Calculated properties

[PBEsol] ScTaO4 in Cmc21, No. 36, at 15 gigapascals: lattice constant a = 3.690 Å, lattice constant b = 14.62 Å, lattice constant c = 4.998 Å, density = 7.139 g/cm³, mean distance to the nearest neighbour = 1.921 Å, shortest distance from O to its first shell of neighbours = 1.846 Å
[PBEsol] Ba3Ru2O7 in I4/mmm, No. 139, -1% axial strain in the [001] direction: lattice constant a = 3.973 Å, lattice constant c = 21.11 Å, density = 7.238 g/cm³, mean distance to the nearest neighbour = 2.170 Å, shortest distance from O to its first shell of neighbours = 1.986 Å, longest distance from O to its first shell of neighbours = 2.017 Å
[PBE] Co3ZnN in Pm-3m, No. 221, NM calculation: lattice constant a = 3.718 Å, density = 8.280 g/cm³, mean distance to the nearest neighbour = 2.013 Å; vs measured: Co3ZnN (Pm-3m): a = 3.764 Å
[PBE+D3(BJ)] GaS in P-6m2, No. 187, biaxially strained by +1.5% in the (0001) plane: lattice constant a = 3.642 Å, lattice constant c = 15.20 Å, density = 3.872 g/cm³, mean distance to the nearest neighbour = 2.356 Å, shortest distance from Ga to its first shell of neighbours = 2.356 Å, longest distance from Ga to its first shell of neighbours = 2.449 Å; vs measured: unstrained GaS (hexagonal, P63/mmc): density 3.75 g/cm³
[rev-vdW-DF2] Ge2NF in Aem2, No. 39, at 4.5 gigapascals: lattice constant a = 7.573 Å, lattice constant b = 5.366 Å, lattice constant c = 5.441 Å, density = 5.355 g/cm³, mean distance to the nearest neighbour = 1.996 Å, shortest distance from Ge to its first shell of neighbours = 1.949 Å
[PBEsol] chalcopyrite ZnSnP2, +3% axial strain in the [001] direction: lattice constant a = 5.569 Å, lattice constant c = 11.62 Å, density = 4.534 g/cm³, mean distance to the nearest neighbour = 2.411 Å, shortest distance from Sn to its first shell of neighbours = 2.527 Å, longest distance from Sn to its first shell of neighbours = 2.527 Å; vs measured: unstrained ZnSnP2 (chalcopyrite, I-42d): a = 5.65, c = 11.3 Å (298 K), density 4.52 g/cm³ (298 K, X-ray)
[PBE+D3(BJ)] GeSc2Se2Te2 in R3m, No. 160, at 1 gigapascals: lattice constant a = 3.717 Å, lattice constant c = 45.19 Å, density = 5.304 g/cm³, mean distance to the nearest neighbour = 2.674 Å, shortest distance from Ge to its first shell of neighbours = 2.592 Å, longest distance from Ge to its first shell of neighbours = 2.831 Å
[rVV10] SnGe7SSe7 in Pm, No. 6, +1.5% axial strain in the [001] direction: lattice constant a = 4.480 Å, lattice constant b = 3.964 Å, lattice constant c = 22.93 Å, density = 4.943 g/cm³, mean distance to the nearest neighbour = 2.611 Å, shortest distance from Se to its first shell of neighbours = 2.605 Å